Calculated properties

LaGeAsO6 (P312, #149)
functional: PBEsol
E_f: -2.19 eV/atom

PbWO6Te (Cm, #8)
functional: r2SCAN
E_f: -1.74 eV/atom

BeCaGe (P4/nmm, #129)
functional: r2SCAN
E_f: -0.45 eV/atom

TaHgS2 (P-6m2, #187)
functional: vdW-DF-cx
E_f: -0.84 eV/atom

Bi6NiCl (C2/m, #12)
functional: r2SCAN+rVV10
E_f: -0.15 eV/atom

Th6C (C2/m, #12)
functional: r2SCAN
E_f: -0.09 eV/atom

NiSrLi3P2 (R3m, #160)
functional: r2SCAN
E_f: -0.83 eV/atom

Hf2GaGeTe2 (P-4m2, #115)
functional: r2SCAN+rVV10
E_f: -0.74 eV/atom

Lu2AgCuTe4 (Cm)
functional: r2SCAN+rVV10
E_f: -0.96 eV/atom

Ruddlesden–Popper Ti2Sr3O7
functional: r2SCAN
E_f: -3.40 eV/atom

Ni3Tc2Hf5Sb5 (C2, #5)
functional: r2SCAN
E_f: -0.59 eV/atom

PaSb (R-3m, #166)
functional: r2SCAN
E_f: -0.61 eV/atom

SnMgBaSe4 (I-4, #82)
functional: r2SCAN+rVV10
E_f: -1.30 eV/atom

BePt3 (P4/mmm, #123)
functional: r2SCAN
E_f: -0.43 eV/atom

YbAs (Fm-3m)
functional: r2SCAN+rVV10
E_f: -1.43 eV/atom
experiment: formation enthalpy = -61.8 kcal/mol, or -1.34 eV/atom (NaCl structure)

BiZr3F15 (R3m)
functional: r2SCAN
E_f: -3.72 eV/atom

ZnIn2Cl4 (Pnma)
functional: r2SCAN+rVV10
E_f: -1.18 eV/atom

CrB-type GaLu
functional: r2SCAN
E_f: -0.69 eV/atom

NH4In2I3 (P3m1, #156)
functional: r2SCAN
E_f: -0.48 eV/atom

ThCa2Sb2I2 (R-3m, #166)
functional: r2SCAN+rVV10
E_f: -1.47 eV/atom

Y2Ti3O9 (P21/m)
functional: r2SCAN
E_f: -3.56 eV/atom

Ta3KTe3 (P21/m, #11)
functional: r2SCAN+rVV10
E_f: -0.53 eV/atom

AlCuLi (P-62m, #189)
functional: PBE
E_f: -0.18 eV/atom

hydrogen chloride (HCl) (P213, #198)
functional: r2SCAN+D4
E_f: -0.61 eV/atom

Co4Y4La (P-3m1, #164)
functional: PBEsol
E_f: -0.16 eV/atom

HfTiO4 (Cmm2)
functional: r2SCAN
E_f: -3.51 eV/atom
experiment: HfTiO4 (orthorhombic alpha-PbO2 type, disordered, Pbcn): formation enthalpy = -2034 kJ/mol (powder, 298 K, oxide-melt solution calorimetry with tabulated oxide enthalpies)

SmTeBr (Pnma)
functional: r2SCAN
E_f: -1.86 eV/atom

In3I2Br (P-3m1, #164)
functional: r2SCAN+rVV10
E_f: -0.53 eV/atom

TiPdCa2O6 (P21/m, #11)
functional: r2SCAN
E_f: -2.55 eV/atom

TaLa2ON3 (I4mm, #107)
functional: PBEsol
E_f: -1.95 eV/atom

Pt6VSc (Fm-3m, #225)
functional: r2SCAN
E_f: -0.81 eV/atom

Ta3W2Ir (P-3m1)
functional: r2SCAN
E_f: -0.31 eV/atom